Computed values

Calculations on rhombohedral As2LiSn2 (R-3m) with B3LYP yield an energy of formation of -0.2 eV/atom.

Calculations on L12 In3Tm with PBE yield an energy of formation of -0.4 eV/atom.

With PBE, we obtain for pyrochlore Nd2O7Zr2 a lattice constant a of 10.764 Å. In the lab, Nd2O7Zr2 (Fd-3m) shows a = 10.678 Å (pyrochlore).

With MS2, we obtain for rock salt BrK (Fm-3m) a lattice constant a of 6.603 Å. When it is measured, a = 6.57 Å (cubic).

Calculations on hausmannite (Mn3O4) with AM05 (remark: without LO-TO splitting) yield a top optical phonon of 592 cm-1. In the lab, it shows a highest zone-centre phonon of 660 cm⁻¹ (tetragonal spinel, single crystal, 300 K, Raman scattering).

Calculations on rhombohedral BNaO2 (R-3c) with optB86b-vdW yield a lattice constant a of 11.942 Å and a lattice constant c of 6.334 Å. In experiments on it, a = 11.94, c = 6.49 Å.

Calculations on cubic CaF2 with PBE+D3 yield an elastic constant C33 of 160 GPa, an elastic constant C44 of 30.7 GPa and an elastic constant C66 of 30.7 GPa. In the lab, CaF2 (Fm-3m) shows a C44 of 33.9 GPa (fluorite, single crystal, 298 K) and a C66 of 33.8 GPa (fluorite, single crystal).

Calculations on vacancy-ordered double perovskite Br6Rb2Sn with r²SCAN+rVV10 yield an energy of formation of -1.4 eV/atom.

Calculations on monoclinic NiP2 with r²SCAN-L yield a lattice constant a of 6.527 Å, a lattice constant b of 5.600 Å, a lattice constant c of 5.619 Å and a cell angle β of 119.47 degrees. Experimentally, NiP2 (C2/c) has a = 6.374, b = 5.616, c = 5.629 Å (single crystal, 100 K, single-crystal X-ray diffraction, on the paper's own axes).

With MS2, we obtain for B1 CsH a volume of 33 Å³/atom. As measured, it has a volume of 32.40 Å³/atom (diffraction).

Calculations on monoclinic B3Cd4GdO10 (Cm) with PBE yield a lattice constant a of 8.023 Å, a lattice constant b of 15.921 Å, a lattice constant c of 3.566 Å and a cell angle β of 100.34 degrees.

Calculations on orthorhombic Al2O12W3 with HSEsol yield a volume of 15 Å³/atom.

Calculations on β-Ag2Te with HSEsol yield an energy of formation of -0.1 eV/atom. In the lab, it shows a formation enthalpy of -36 kJ/mol (monoclinic, 298 K).

With MS2, we obtain for rock salt SY a bulk modulus of 101 GPa. When it is measured, the bulk modulus is 93 GPa.

Calculations on orthorhombic AlLa (Cmcm) with r2SCAN yield an energy of formation of -0.5 eV/atom.

Calculations on colquiriite-type AlF6LiSr with PBEsol yield an isotropic shear modulus of 30.9 GPa, an isotropic Young's modulus of 79.5 GPa, an isotropic Poisson's ratio of 0.289, an elastic constant C11 of 101 GPa, an elastic constant C12 of 38.4 GPa and an elastic constant C13 of 46.5 GPa. Measurements on AlF6LiSr (P-31c) find a Young's modulus of 109 GPa (trigonal, 300 K).

Calculations on cubic B6Eu (Pm-3m) with PBE0 yield a lattice constant a of 4.167 Å. As measured, B6Eu (Pm-3m) has a = 4.178 Å (CaB6 type, varies with boron content).

With PBEsol, we obtain for cubanite (CuFe2S3) (Pnma) (remark: it relaxed far from the starting structure) a lattice constant a of 5.876 Å, a lattice constant b of 9.617 Å and a lattice constant c of 6.308 Å. Experiment gives CuFe2S3 (Pnma) a = 6.22, b = 11.1, c = 6.46 Å (diffraction, on the paper's own axes).

With HSEsol, we obtain for trigonal BiITe (P3m1) a highest phonon at Γ with LO-TO splitting of 159 cm⁻¹.

Calculations on monoclinic O3Pb2 (P21/c) with vdW-DF-cx yield a volume of 16 Å³/atom. Experiment gives it a volume of 15.28 Å³/atom (diffraction).

With RPBE, we obtain for perovskite GdO3Sc an electronic permittivity of 4.94.

With HSE06, we obtain for monoclinic AuITe (P21/c) (geometry optimized at the r²SCAN+rVV10 level) a calculated band gap of 1.4 eV. Experimentally, AuITe (P21/c) has an optical gap of 0.9 eV (approximate value, spectral reflectance).

Calculations on tetragonal Ba4Ga5LiSe12 (P-421c) with r2SCAN yield a volume of 28 Å³/atom. In the lab, Ba4Ga5LiSe12 (P-421c) shows a volume of 27.35 Å³/atom (93 K, diffraction).

With HSEsol, we obtain for hexagonal PbSe2Ta (P-6m2) a net moment of 0.0 μB/atom.

With LDA, we obtain for Ba2B6O9(OH)4 (P21) an energy of formation of -2.6 eV/atom.

Calculations on AlC3Ta4 MAX phase with BEEF-vdW (remark: without LO-TO splitting) yield a top optical phonon of 668 cm-1. Experimentally, it has a highest zone-centre phonon of 685 cm⁻¹ (α, highest Raman-active mode, E1g, Raman spectroscopy).

Calculations on NaCl-type CeS with LAK yield a volume of 26 Å³/atom. In experiments on it, the volume is 24.11 Å³/atom (diffraction).

Calculations on orthorhombic Ag2SO4 (Fddd) with RPBE yield a lattice constant a of 5.592 Å, a lattice constant b of 11.873 Å and a lattice constant c of 15.579 Å. In the lab, it shows a = 5.796, b = 10.224, c = 12.667 Å (diffraction, on the paper's own axes).

Calculations on γ'-CMo with HSE06+D3 yield a volume of 10 Å³/atom.

Calculations on half-Heusler NiSnZr with r2SCAN yield an isotropic shear modulus of 81.0 GPa, an isotropic Young's modulus of 202 GPa, an isotropic Poisson's ratio of 0.245, an elastic constant C11 of 257 GPa, an elastic constant C12 of 69.5 GPa and an elastic constant C13 of 69.5 GPa. When it is measured, the shear modulus is 85 GPa (half-Heusler, isotropic polycrystal, printed as c44, RUS), the Young's modulus is 241.1 GPa (half-Heusler, polycrystal, hot-pressed, nanoindentation) and the Poisson's ratio is 0.249 (half-Heusler, polycrystal, hot-pressed).